DFT results

Q: What does r2SCAN+rVV10 give for a Pb(As) center in Mn3As [P2_1/m, No. 11] (substitution level 1/8)?
A: The maximum atom-resolved spin moment is 4.211 μB.

Experiment gives Cd0.2Zn0.8S (alloy, F-43m) a band gap of 3.25 eV (film, 190 nm, optical absorption).
Q: What does hybrid DFT (HSE06) give for the (100) surface plane of ordered Cd0.2Zn0.8S [Imm2, No. 44] (slab thickness = 7.7 Å)?
A: The calculated band-gap energy is 3.34 eV.

Task: estimate the hybrid DFT (HSE06) result for a Te(Ag) center in delafossite AgInO2 (Te doping level: 14.3%).
Answer: total spin magnetic moment of the cell 1 μB and maximum atom-resolved spin moment 0.199 μB

Q: What does vdW-DF2 give for Cd substituting for Pd in Ag2PdSn [P-6m2] (1 in 9) (remark: doubtful: it includes the strain energy of another functional's geometry)?
A: The ΔE_sub is -0.53 eV.